Simulation summary

Formula	Symmetry	Case	Method	Remark	Result	experiment
ordered Na0.5Li0.5YSe2	C2/m	neutral Y_i defect, 32-atom cell	PBEsol	-	largest displacement magnitude among host-lattice atoms 3.618 angstrom	-
ordered Ge0.5Si0.5O2 (010) surface	Cmmm	9.3 Å film	PBE	-	specific surface energy 1.01 J m⁻²	-
NbCu (10-10) surface	P6_3/mmc	3.4 Å film	PBEsol	-	density of states within about 0.2 eV of the Fermi energy 2.441 states/eV per atom	-
Nb8As7P	P1	-	PBE	-	calculated electronic band gap 0.00 eV	-
ordered Bi2S1.5Se1.5	C2/m	-	PBE+D3(BJ)	doubtful: the gap is so narrow that the bands may be inverted	CBM effective mass 0.15 m0	-
Al5InP3As3	Cm	-	MACE-MPA-0 (machine-learned potential)	-	lowest zone-center optical phonon frequency (negative if imaginary) 82.27 cm⁻¹	-
AuAg2 (10-11) surface	P-3m1	7.2 Å film	PBE	-	specific surface energy 0.73 J m⁻²	-
rock-salt PbSe	Fm-3m	-	PET-OMat-S (machine-learned potential)	-	average volume per atom 30.0 Å^3/atom	volume = 28.45 Å³/atom (120 K, diffraction)
Ag2CuAl	Cm	-	PET-OMat-S (machine-learned potential)	without LO-TO splitting	highest-frequency Γ mode without LO–TO splitting 264 cm⁻¹	-
ordered Ta0.25Nb0.75N	C2	-	SevenNet-0 (machine-learned potential)	-	heat of formation -0.97 eV atom⁻¹	-
Ni2Cu5 (100) surface	C2/m	7.9 Å film	PBE	-	electron work function 4.59 eV	-
Ta2TiC3	Immm	(001) surface, 9.4 Å film	PBEsol	-	electron work function 3.87 eV	-
Ni2PAs	P-6m2	-	PBEsol	-	heat of formation -0.39 eV atom⁻¹	-
ordered Hf0.5Ti0.5O2 (010) surface	P2_1/m	5.8 Å film	PBEsol	-	ionization potential 7.58 eV	-
Na3PN2O6	Imm2	-	HSE06@PBE	-	calculated minimum direct energy gap 4.203 eV	-
NiZnSn2 (10-10) surface	P-3m1	14.4 Å film	LDA	doubtful: it includes the strain energy of another functional's geometry	specific surface energy 1.03 J m⁻²	-